DFT results

When MoTa2N3 in R32 (ε_[0001] = -1%, uniaxial) is calculated with PBEsol, the cell volume per atom is 10 Å³ per atom.
When InScNa2I6 in R3 is calculated with PET-OMat-S (machine-learned potential), the lowest zone-center optical phonon frequency (negative if imaginary) is 31.07 cm^-1.
When Al4P3As in R3m (-1.5% biaxial strain in the (0001) plane) is calculated with OFR2, the calculated smallest direct gap is 2.286 eV.
We ran revPBE0 on ordered Mg0.25Hg0.75Te in Amm2 (at the lattice parameters of CdHg3Te4) and found that its calculated E_gap is 1.1 eV.
We ran HSE06+D3(BJ) on Mg2V2IBr7 in Cm (remark: not the ground state) and found that its Hill-averaged Poisson ratio is 0.258.
We ran MACE-MPA-0 (machine-learned potential) on Pt4RuTa in F-43m and found that its lowest zone-center optical phonon frequency (negative if imaginary) is -60.12 cm^-1.
When ordered Ni2Sn0.5Si0.5O4 in F-43m (under an applied pressure of 8 GPa) is calculated with DD-r2SCANH, the calculated E_gap is 3.6 eV.
When C5H3ClN2O2 in P1 (under an applied pressure of 6 GPa) is calculated with vdW-DF3-opt1, the calculated E_gap is 2.0 eV.
We ran BEEF-vdW on LaYTl2Te2S2 in P2/m and found that its conduction-band effective mass is 1.00 m_0.
We ran r²SCAN on GaW2C in P63/mmc (under an applied pressure of 4.5 GPa) and found that its lowest zone-center optical phonon frequency (negative if imaginary) is 62.16 cm^-1.
We ran LAK on Heusler Ru2VSi (remark: not the ground state) and found that its calculated E_gap is 0.0 eV.
When BiBa2SbO6 in R-3 is calculated with SCAN+rVV10, the formation enthalpy is -2.3 eV per atom.
We ran PBEsol on TiW4Ta2 in R-3m (remark: without LO-TO splitting) and found that its highest-frequency Γ mode without LO–TO splitting is 276 cm^-1.
We ran PET-OMAD-S+D3(BJ) (machine-learned potential) on 4H-SiC (ε_[11-20] = +0.8%, uniaxial) and found that its cell volume per atom is 10 Å³ per atom. Experimentally, unstrained SiC (R3m) has a volume of 10.35 Å³/atom (diffraction).
We ran TPSSh on Au2CdSiTe4 in I-4 and found that its cell volume per atom is 31 Å³ per atom.
We ran PBEsol on ordered Ba0.5Sr0.5ScSe3 in Cm and found that its lowest zone-center optical phonon frequency (negative if imaginary) is 53.08 cm^-1, its mean high-frequency relative permittivity is 8.099 and its polarization-averaged long-wavelength refractive index is 2.846.
We ran PBEsol on Al4Ag in R-3m (+2% [11-20] uniaxial strain, lateral dimensions fixed) and found that its lowest zone-center optical phonon frequency (negative if imaginary) is 73.32 cm^-1.
We ran HSE06 on Ga2PtRhTi2 in P-6m2 (+2.4% (0001) biaxial strain, out-of-plane dimension fixed) and found that its calculated E_gap is 0.0 eV.
When CdZn3Se2Te2 in Pm (-3.6% biaxial strain in the (010) plane, other dimensions held) is calculated with Stillinger-Weber (force field), the lowest zone-center optical phonon frequency (negative if imaginary) is 71.48 cm^-1.
When MgIr3V2 in P4/mmm (at the lattice parameters of V2Ir3Al) is calculated with r²SCAN, the c-axis resistivity–mean free path product is 11.07 10⁻¹⁶ Ω m².
We ran r²SCAN on AlHf2 in P63/mmc and found that its room-temperature resistivity is 43 uOhm cm.
When NbSi3CGe3 in Amm2 is calculated with HSE06, the formation enthalpy is 0.3 eV per atom.
We ran r²SCAN on RuCrTa2N2 in P4mm and found that its calculated E_gap is 0.0 eV.
We ran r²SCAN on HfZrO4 in P-4m2 (1 + 1 superlattice) and found that its average lattice thermal conductivity at 300 K is 3.616 W/m-K, its lattice thermal conductivity parallel to c (300 K) is 3.005 W/m-K and its average lattice thermal conductivity of the isotopically pure crystal at 300 K is 3.621 W/m-K.
When Hf3N4 in C2/m is calculated with PBEsol, the formation enthalpy is -1.7 eV per atom.
We ran r²SCAN on Na3WO3F3 in R3 (+1.2% uniaxial strain along [0001]) and found that its calculated E_gap is 5.0 eV.
We ran HSE06 on rutile RuO2 (+3% equibiaxial strain in (110)) and found that its density of states within about 0.2 eV of the Fermi energy is 0.196 states/eV per atom.
We ran r2SCANh on PbCl2-type SrF2 and found that its calculated E_gap is 9.1 eV.
When TeO3 in R-3c (+0.8% uniaxial strain along [0001]) is calculated with DD-PBE0, the calculated smallest direct gap is 3.146 eV.
When ordered MgS0.25Se0.5Te0.25 in P-4m2 is calculated with r²SCAN, the lowest zone-center optical phonon frequency (negative if imaginary) is 54.35 cm^-1, the mean high-frequency relative permittivity is 4.376, the polarization-averaged long-wavelength refractive index is 2.092 and the extraordinary minus ordinary refractive index is 0.001.
When Cu2GaBS4 in I-4 (+4.5% uniaxial strain along [100], other dimensions held) is calculated with LC-ωPBE, the lowest zone-center optical phonon frequency (negative if imaginary) is 84.48 cm^-1.
We ran PBEsol on Ca2ZnTe3 in P-3m1 (remark: doubtful: two programs disagree under PBEsol) and found that its low-frequency dielectric constant is 29.